| Compound | Symmetry | System | Theory | Remark | Result | expt. |
|---|---|---|---|---|---|---|
| cubic Sr3InO | Pm-3m | - | SevenNet-l3i5 (machine-learned potential) | - | cell volume per atom 28.9 Å3/atom | - |
| Zr2Ti2AsSb | I4mm | - | GGA-PBEsol | without LO-TO splitting | highest-frequency Γ mode without LO–TO splitting 326 1/cm | - |
| orthorhombic La2Rh | Pnnm | - | HSE06 hybrid DFT | - | calculated bandgap energy 0.00 eV | - |
| monoclinic Sr2MgAlIn2 | Cm | +2.25% strain applied along the [010] axis | r2SCAN meta-GGA | - | d_max from Sr to its first coordination shell 4.333 Å; strain averaged over the two transverse directions -0.544 % | - |
| triclinic ZnInGaTe2S2 | P1 | - | GGA-PBEsol | - | min. optical phonon freq. at Γ (imag. as negative) 64.66 1/cm | - |
| tetragonal V2In | I4/mmm | +3% strain applied along the [001] axis | r²SCAN+rVV10 | - | calculated bandgap energy 0.00 eV | - |
| Zr6PtBi2 | P-62m | - | GGA-PBEsol | - | Debye characteristic temperature from elastic data 293.5 K | - |
| tetragonal ordered Ta0.5Nb0.5Ru2Ir | I4/mmm | - | SevenNet-0 (machine-learned potential) | without LO-TO splitting | highest-frequency Γ mode without LO–TO splitting 177 1/cm | - |
| SiC | P42/mnm | - | DD-r²SCANH | - | calculated E_g^dir 4.258 eV | SiC (cubic, F-43m): smallest direct gap 6.0 eV (300 K) |
| trigonal Hf3SnSe5Te3 | P3m1 | - | rVV10 | - | cell volume per atom 28.3 Å3/atom | - |
| Hf2CuSn | P4/mmm | - | r2SCAN meta-GGA | - | cell volume per atom 19.0 Å3/atom | - |
| trigonal La3YO6 | P3m1 | - | HSE06+BSE | doubtful | lowest direct exciton binding energy 0.588 eV; BSE refractive index at 589 nm 2.165 | - |
| tetragonal BaMgRh2N2 | P4/mmm | at the lattice parameters of CaMgRh2N2 | GGA-PBEsol | - | mean density of states in a window of roughly ±0.2 eV centred on E_F 0.680 states/eV per atom | - |
| tetragonal TiCrN | P4/nmm | - | PBEsol+DMFT | - | largest persistent d-electron local moment in the paramagnet 0.212 μ_B; highest instantaneous on-site magnetic moment of the d electrons 1.950 μ_B; quasiparticle mass enhancement 1/Z 1.281 | - |
| TaO | R-3m | - | SCAN+rVV10 | - | cell volume per atom 10.9 Å3/atom | TaO (Fm-3m): volume 10.50 Å³/atom (diffraction) |
| tetragonal NaMgPO4 | I-4 | at 20 GPa | optB86b-vdW | - | cell volume per atom 11.0 Å3/atom | NaMgPO4 (P212121) at ambient pressure: volume 10.93 Å³/atom (293 K, diffraction) |
| orthorhombic BaYCuSe3 | Cmcm | biaxially strained by -3% in the (001) plane, cell otherwise fixed | r2SCAN meta-GGA | - | static ε_r 13.7 | - |
| rhombohedral ordered In0.8Ga0.2P0.4Sb0.6 | R3m | (0001) plane strained biaxially by +1.6% | vdW-DF-cx | - | strain energy E_s 4.787 meV atom⁻¹; average of the two in-plane principal stresses (tension taken as positive) 1.515 GPa | - |
| Lu2TeSeH2 | P-6m2 | 1 + 1 superlattice | r2SCAN meta-GGA | - | directionally averaged hole effective mass (harmonic mean) 0.207 m_e | - |
| rhombohedral Zr2ZnN | R-3m | - | r2SCAN meta-GGA | - | 300 K lattice-scattering resistivity in the basal plane 34.17 micro-ohm cm; phonon contribution to the c-axis resistivity at room temperature 51.68 micro-ohm cm; electron-phonon coupling constant λ 0.531; electronic mean free path at room temperature 4.460 nm | - |
| orthorhombic Ti3GaC | Cmcm | - | HSE06 hybrid DFT | - | min. optical phonon freq. at Γ (imag. as negative) 140.8 1/cm | - |
| CrMo3Ru2 | R-3m | +2.4% biaxial strain in the (11-20) plane | HSE06 hybrid DFT | without LO-TO splitting | highest-frequency Γ mode without LO–TO splitting 377 1/cm | - |
| Ni2SiO4 | Fd-3m | +3% biaxial strain in the (111) plane | TPSS | - | net spin moment 0.57 μ_B/atom | - |
| monoclinic Pt4Ni | C2/m | - | GGA-PBEsol | - | cell volume per atom 14.3 Å3/atom | - |
| tetragonal B5N4Sb | I-4 | - | GFN1-xTB (tight binding) | - | transverse wave speed c_T in a polycrystalline solid 5.802 km/s; Debye characteristic temperature from elastic data 960.7 K | - |
| orthorhombic Ca2Al2In | Immm | - | HSEsol | - | mean density of states in a window of roughly ±0.2 eV centred on E_F 0.517 states/eV per atom | - |
| rhombohedral Na5Al2 | R-3m | - | optB86b-vdW | - | mean density of states in a window of roughly ±0.2 eV centred on E_F 0.498 states/eV per atom | - |
| monoclinic Na2SiN2 | C2/m | - | DFT-LDA | without LO-TO splitting | highest-frequency Γ mode without LO–TO splitting 1251 1/cm | - |
| tetragonal BaSe3 | P4/mbm | - | r2SCAN meta-GGA | doubtful | electron effective mass m* 0.40 m_e | - |
| monoclinic SrW2O6 | C2/m | (001) plane strained biaxially by -0.5% | HSE06 hybrid DFT | - | d_max from O to its first coordination shell 2.102 Å; ε_zz (z normal to the (001) plane) 0.446 % | - |
| orthorhombic K5H4Br | Immm | - | GGA-PBEsol | - | transverse wave speed c_T in a polycrystalline solid 2.296 km/s; Debye characteristic temperature from elastic data 257.0 K | - |
| tetragonal ordered W0.5Mo0.5Pt | P4/mmm | - | EAM (force field) | without LO-TO splitting | highest-frequency Γ mode without LO–TO splitting 183 1/cm | - |